formula; space group; case; experimental value; method; remark; result
CoNiGa2; #123; -; -; HSE06 hybrid DFT; -; "N(E) within ~0.4 eV of E_F 0.173 states/eV per atom; spin polarization near E_F 21.79 %; largest single-site spin moment (m_max) 1.583 μB"
LaBiTiAlO6; R3; -; -; WC; -; "N(E) within ~0.2 eV of E_F 0.297 states/eV per atom; spin polarization near E_F 82.35 %; largest single-site spin moment (m_max) 0.521 μB"
LaRhPt; Imma; -; -; PBEsol+DMFT; -; "largest persistent d-electron local moment in the paramagnet 0.067 μB; maximum short-time (τ = 0) d-shell moment 1.231 μB; mass enhancement m*/m 1.067"
ScBi3S6; #148; -; -; rev-vdW-DF2; doubtful: it includes the strain energy of another functional's geometry; formation energy -0.8 eV per atom
Ti2PtPdGa2; #187; -; -; DFT (PBEsol); -; "a-axis length 4.370 angstrom; lattice constant c 5.392 angstrom; mass density 9.996 g/cm³; mean nearest-neighbour distance 2.577 angstrom; min. Ti–1NN distance 2.685 angstrom; longest Ti bond length in the first coordination shell 2.863 angstrom"
LiC2HO2; P-1; -1.5% uniaxial strain along [100]; -; r2SCAN meta-GGA; -; calculated direct gap E_g,dir 3.684 eV
LiY2C3O9F; #187; -; -; r2SCAN meta-GGA; -; "mass density 3.827 g/cm³; mean nearest-neighbour distance 1.506 angstrom; a-axis length 4.892 angstrom; lattice constant c 8.035 angstrom; Y–neighbour distance averaged over the 10 closest atoms 2.457 angstrom"
Al2PBi; #122; -; -; v2-sregTM; -; calculated direct gap E_g,dir 1.040 eV
Zr3SiC; #221; -; -; BEEF-vdW; -; formation energy -0.5 eV per atom
ordered ZnS0.2Te0.8; #82; -; -; DFT (PBEsol); without LO-TO splitting; ω_max(Γ) 286 cm⁻¹
Ca2SeTe; P-6m2; -; -; HSE06 hybrid DFT; -; calculated direct gap E_g,dir 3.248 eV
ZnCN2; #122; pressure: 6 GPa; -; r2SCAN meta-GGA; -; minimum optical phonon frequency ω_min at the Γ point (imaginary modes negative) 49.12 cm⁻¹
Cs5RbAu4I2; #12; -; -; HSE06 hybrid DFT; -; formation energy -0.7 eV per atom
antiperovskite Gd3AlC; -; (001)-plane biaxial strain: -3.6%; -; DFT (PBEsol); -; volume 22 Å^3/atom
Be3ZnSe4; #215; -; -; DFT (PBEsol); -; volume 18 Å^3/atom
MgCdZn2O4; #111; -; -; r2SCAN meta-GGA; -; hole conductivity effective mass (directional harmonic mean) 0.674 m0
KHBr2; #140; -; -; DFT (PBEsol); -; "hole conductivity effective mass (directional harmonic mean) 0.965 m0; Hill shear modulus 7.36 GPa; Young's modulus E in the Hill approximation 18.68 GPa; elastic tensor component C11 27.07 GPa; elastic tensor component C12 14.00 GPa"
BaPb2O3; #74; -; -; PBEsol+D3(BJ); -; calculated direct gap E_g,dir 1.500 eV
Ra2YAsO6; #225; -; -; r2SCAN meta-GGA; -; "minimum optical phonon frequency ω_min at the Γ point (imaginary modes negative) 103.3 cm⁻¹; ε_∞ (isotropic average) 4.228; directionally averaged long-wavelength refractive index 2.056; optical anisotropy Δn (n_e − n_o) 0.000"
La2Ag3Si; #25; -; -; N12; -; N(E) within ~0.2 eV of E_F 0.684 states/eV per atom
CaO3; Aea2; +0.5% biaxial strain in the (001) plane; -; r2SCAN meta-GGA; -; low-frequency dielectric constant 9
VS; Pnma; -0.5% biaxial strain in the (001) plane; -; r2SCAN meta-GGA; -; "N(E) within ~0.2 eV of E_F 0.854 states/eV per atom; strain energy 0.543 meV/atom; direction-averaged in-plane stress σ_ip (positive for tension) -1.396 GPa"
SrMnIrP2; #119; -; -; PBEsol+DMFT; -; "largest persistent d-electron local moment in the paramagnet 0.576 μB; maximum short-time (τ = 0) d-shell moment 2.004 μB; mass enhancement m*/m 1.454"
ZrPt6Si4; P-6m2; -; -; AM05; doubtful: the average over energy may be far from the value at the Fermi level itself, and can even change the other way; N(E) within ~0.4 eV of E_F 0.359 states/eV per atom
rock-salt CdO; -; +1.6% (001) biaxial strain, out-of-plane dimension fixed; unstrained CdO (rocksalt, Fm-3m): highest zone-centre phonon = 262 cm⁻¹ (infrared measurements); r2SCAN meta-GGA; without LO-TO splitting; ω_max(Γ) 266 cm⁻¹
As3P; #2; -; -; HSE06+D3(BJ); -; formation energy 0.0 eV per atom
MgCN2; #166; -; -; r2SCAN meta-GGA; doubtful: two programs disagree under PBEsol; direction-averaged lattice contribution to the thermal conductivity at room temperature with every element isotopically pure 28.27 W/(m·K)
Ge3Si2C; #156; +2.4% (11-20) biaxial strain, out-of-plane dimension fixed; -; SG4; -; calculated band-gap energy 0.0 eV
anatase HfO2; #141; uniaxially strained by +2% along [001]; unstrained HfO2 (phase not stated): density = 10.108 g/cm³ (X-ray diffraction); r2SCAN meta-GGA; -; "a-axis length 3.955 angstrom; lattice constant c 10.68 angstrom; mass density 8.367 g/cm³; mean nearest-neighbour distance 2.048 angstrom; min. Hf–1NN distance 2.048 angstrom; longest Hf bond length in the first coordination shell 2.139 angstrom"
Rb3SeO4H; #215; -; -; DFT (PBEsol); doubtful: two programs disagree under PBEsol; electron effective mass m* 1.09 m0
Mn2B2Si; Cmmm; -1.6% biaxial strain in the (001) plane; -; HSE06 hybrid DFT; -; minimum optical phonon frequency ω_min at the Γ point (imaginary modes negative) 180.9 cm⁻¹
Rb4H2O2BrCl; #6; -; -; DFT (PBEsol); -; formation energy -1.6 eV per atom